We ran PET-OMAD-S (machine-learned potential) on ordered Cd0.2Mg0.8S [R3m, rhombohedral] and found that its lowest zone-center optical phonon frequency (negative if imaginary) is 37.21 cm⁻¹.

When delta-MoN [P63mc] (-2% biaxial strain in the (0001) plane) is calculated with DFT-PBEsol, the D(E) averaged from about 0.4 eV below to about 0.4 eV above EF is 0.428 states/eV per atom, the strain energy is 17.57 meV per atom and the average in-plane normal stress (+ tensile, − compressive) is -13.82 GPa.

We ran DFT-PBEsol on a sheet of CuTe2I and found that its ionisation energy is 5.13 eV.

When Ga2AlN3 [P3m1] (-1.5% biaxial strain in the (0001) plane) is calculated with HSE06@PBE, the theoretical Eg^dir is 3.760 eV. In experiments on Ga2AlN3 (alloy, P63mc), the band gap is 4.09 eV (film, photoluminescence peak).

We ran PET-OMat-S (machine-learned potential) on Ag1 Cu1 Ni4 Sn2 [R-3m, rhombohedral] (uniaxially strained by +0.8% along [1-100]) and found that its strain energy is -0.004 meV per atom and its longitudinal stress in uniaxial tension (+) or compression (−) is -0.015 GPa.

We ran PET-MAD-S 1.6 (machine-learned potential) on Ru2 Ta1 Ti1 [P4/mmm, tetragonal] ((001) biaxial strain, ε = -1%) and found that its average volume per atom is 15.1 Å3/atom.

We ran Stillinger-Weber (force field) on ordered HgS0.75Te0.25 [I-42m, tetragonal] (atomic ordering with Fmm2 symmetry) and found that its G_Hill is 20.84 GPa, its isotropic Young's modulus in the Voigt–Reuss–Hill (VRH) scheme is 56.08 GPa, its highest zone-center phonon frequency of the computed cell is 340.6 cm⁻¹, its energy relative to the P-4m2 ordering is 1.151 meV per atom, its ν (Hill average) is 0.346 and its polycrystalline longitudinal sound velocity is 3.349 km s⁻¹.

When Au7Zn [P2/m] (-0.75% uniaxial strain along [010]) is calculated with MACE-MPA-0 (machine-learned potential), the strain energy is 0.119 meV per atom and the longitudinal stress in uniaxial tension (+) or compression (−) is -0.289 GPa.

When cubic ZrN is calculated with DFT (LDA), the D(E) averaged from about 0.2 eV below to about 0.2 eV above EF is 0.321 states/eV per atom, the average band velocity magnitude at EF is 10.51 10⁵ m/s, the G_Hill is 168.3 GPa, the isotropic Young's modulus in the Voigt–Reuss–Hill (VRH) scheme is 421.5 GPa, the elastic constant C11 is 623.2 GPa and the elastic constant C12 is 113.9 GPa. In experiments on ZrN (Fm-3m), the shear modulus is 157 GPa (cubic rocksalt), the Young's modulus is 510 GPa (fcc), the C11 is 471 GPa (rock salt) and the C12 is 88 GPa (295 K, neutron scattering).

When ordered W0.5Mo0.5N [P-3m1, trigonal] is calculated with PET-OMAD-S (machine-learned potential), the elastic constant C44 is 294.8 GPa, the ν (Hill average) is 0.257, the polycrystalline longitudinal sound velocity is 7.007 km s⁻¹, the transverse wave speed cT in a polycrystalline solid is 4.007 km s⁻¹ and the Debye temperature ΘD from the average sound velocity is 617.5 K.

When SnTeO4 [Pnma] is calculated with DFT-PBEsol, the lowest zone-center optical phonon frequency (negative if imaginary) is -44.44 cm⁻¹.

When B4 Co1 Fe3 [Pm, monoclinic] is calculated with PET-OMat-S (machine-learned potential), the lowest zone-center optical phonon frequency (negative if imaginary) is 196.4 cm⁻¹.